DFT results

According to GGA-PBE, ZnGeNAs in P3m1 (at 7.5 GPa) has a lattice constant a of 3.439 Å, a lattice constant c of 6.238 Å, a density of 5.899 g/cm³, a mean distance to the nearest neighbour of 2.099 Å, a shortest distance from As to its first shell of neighbours of 2.374 Å and a longest distance from As to its first shell of neighbours of 2.426 Å.

At the GGA-PBE level, PbAl2ZrO6 in I-42m shows a formation energy of -2.6 eV/atom.

According to GGA-PBEsol, PdPt3Se3Te in Pm (on the lattice of PdPt3S3Te) has a lowest optical phonon at the zone centre (negative if imaginary) of -29.14 cm⁻¹.

At the r²SCAN level, Al2Cu in P-3m1 (-2% biaxial strain in the (0001) plane) shows a volume of 14 Å³/atom. In experiments on unstrained Al2Cu (I4/mcm), the volume is 14.96 Å³/atom (diffraction).